crystal; symmetry; system; functional; remark; result; experimental value
Ga4N3As; Pmm2; +0.75% shear, axes [010] and [100]; GFN1-xTB (tight binding); -; "strain energy 0.080 meV per atom; shear component of the stress tensor 0.229 GPa"; -
Re2AuGa; P4/mmm; -; DFT (PBEsol); -; cell volume per atom 14.9 Å^3/atom; -
VNi3GeSi3; Pm; -; DFT (LDA); -; E_form -0.41 eV/atom; -
NaAlTe2; I4/mcm; -; DFT (LDA); doubtful; harmonic mean of the directional hole effective masses 0.651 m_0; -
delafossite CuRhO2; -; -; DFT (PBEsol); without LO-TO splitting; highest phonon wavenumber at q = 0 (without LO–TO splitting) 688 cm⁻¹; -
InGaAlP3; P3m1; using the InGaAlAs3 cell parameters; MACE-MPA-0 (machine-learned potential); -; "polycrystalline shear modulus in the Voigt-Reuss-Hill approximation 33.08 GPa; VRH-averaged elastic modulus E 80.53 GPa; elastic stiffness constant C11 94.80 GPa; elastic stiffness constant C12 24.41 GPa; elastic stiffness constant C13 19.83 GPa; elastic stiffness constant C33 109.8 GPa"; -
CdTeO4; F-43m; 1.5 GPa; DFT (r2SCAN); -; "a-axis lattice constant 9.009 Å; ρ 2.761 g cm⁻³; mean nearest-neighbour distance 1.847 Å; ⟨d⟩ from the Te site to its 4 NNs 1.795 Å"; -
NbVO5; Cm; +1.5% biaxial strain in the (001) plane; DFT (PBEsol); -; lattice strain perpendicular to the (001) planes -1.360 %; -
Ni2STe; R3m; (0001) plane strained biaxially by -2.4%; PBE+D3(BJ); -; "density of states N(E) averaged over approximately EF ± 0.2 eV 0.560 states/eV per atom; average vF 5.467 10⁵ m/s; strain energy 9.925 meV per atom; mean biaxial stress (tension positive) -3.707 GPa"; -
PtCu3; Pm-3m; -; LAK; -; calculated band gap Eg 0.00 eV; band gap 0 eV (ordered L1_2, metallic, no gap)
Hf2ZrTiO8; P-4m2; (001) plane strained biaxially by +1.6%; DFT (LDA); -; calculated band gap Eg 2.02 eV; -
LaGe2TaO8; I-4m2; -; DFT (PBE); -; B0 165 GPa; -
PbCl2; Cmce; using the PbBr2 cell parameters; GW (G0W0 from PBE); -; calculated lowest direct bandgap 5.182 eV; unstrained PbCl2 (orthorhombic, Pnma): band gap 4.88 eV (298 K)
AgCu2Sn; Pm; uniaxial strain ε = +1.2% along [001]; DFT (r2SCAN); -; cell volume per atom 15.8 Å^3/atom; -
WS2; P63/mmc; +1.5% strain along [1-100], no Poisson relaxation; PBE+D3(BJ); doubtful; effective mass of electrons 0.54 m_0; -
TiBiSc2O6; R32; -; DFT (PBE); doubtful; "density of states N(E) averaged over approximately EF ± 0.2 eV 0.272 states/eV per atom; spin polarization P close to the Fermi level 28.57 %"; -
PbNbO3; Pm-3m; -; DFT (LDA); -; cell volume per atom 13.1 Å^3/atom; -
Cs6Co2O5; P42/mnm; -; PBE+U; -; E_form -1.35 eV/atom; -
HfZrO4; I-4m2; -; WC; -; calculated lowest direct bandgap 4.163 eV; -
InGaAsSb; Pmm2; -; DFT (LDA); -; E_form -0.16 eV/atom; -
BiSbSe3; R3m; -; DFT (r2SCAN); -; calculated band gap Eg 0.15 eV; -
PdPtBr4; Pc; -; DFT (PBEsol); doubtful; "average ε∞ 9.899; zero-frequency electronic refractive index (directional average) 3.146"; -
GaAlAsP; Cm; uniaxial strain ε = +3% along [100]; GFN1-xTB (tight binding); -; "strain energy 5.448 meV per atom; uniaxial stress (tension positive) 2.586 GPa"; -
GeSb2Te4; I-4m2; 3 GPa; DFT (PBEsol); -; "a-axis lattice constant 5.917 Å; c-axis length 11.61 Å; ρ 6.754 g cm⁻³; mean nearest-neighbour distance 2.908 Å; mean first-shell distance at the Te site 2.956 Å"; GeSb2Te4 (stable, layered, R-3m) at ambient pressure: density 6.467 g/cm³ (calculated from lattice parameters)
W2C; Pbcn; -; DFT (PBE); -; "ρ 16.63 g cm⁻³; mean nearest-neighbour distance 2.113 Å; a-axis lattice constant 4.744 Å; length of lattice vector b 6.109 Å; c-axis length 5.232 Å; ⟨d⟩ from the W site to its 3 NNs 2.122 Å"; "a = 4.719, b = 6.017, c = 5.181 Å (single crystal, single-crystal X-ray diffraction, on the paper's own axes); W2C (hexagonal): density 17.34 g/cm³ (theoretical density)"
MoReS4; -; atomically thin sheet; DFT (PBE); -; density of states N(E) averaged over approximately EF ± 0.2 eV 0.545 states/eV per atom; -
Mo2SeS3; -; atomically thin sheet; DFT (PBE); doubtful; conduction band minimum below the vacuum level 3.97 eV; -
LiIn; Pm-3m; -; PET-OMat-S (machine-learned potential); -; "polycrystalline shear modulus in the Voigt-Reuss-Hill approximation 18.74 GPa; VRH-averaged elastic modulus E 46.38 GPa; elastic stiffness constant C11 41.53 GPa; elastic stiffness constant C12 23.36 GPa; elastic stiffness constant C44 30.30 GPa; Poisson's ratio (Hill) 0.237"; -
Sr3Zr3In2N2; P-4m2; -; DFT (PBEsol); -; density of states N(E) averaged over approximately EF ± 0.2 eV 0.566 states/eV per atom; -
Ga2AlPAs2; I-4m2; -; DFT (LDA); without LO-TO splitting; highest phonon wavenumber at q = 0 (without LO–TO splitting) 395 cm⁻¹; -
defect chalcopyrite CdGa2Se4; I-4; (001) plane strained biaxially by -2%; DFT (LDA); -; effective mass of electrons 0.12 m_0; unstrained CdGa2Se4 (I-4): electron mass 0.14 m_e (single crystal, 13 K, analysis of measured exciton spectra)
Ta2O5; Cmmm; -0.5% biaxial strain in the (100) plane; HSE06@PBE; -; calculated band gap Eg 3.98 eV; unstrained Ta2O5 (phase not stated): band gap 4.0 eV (approximate)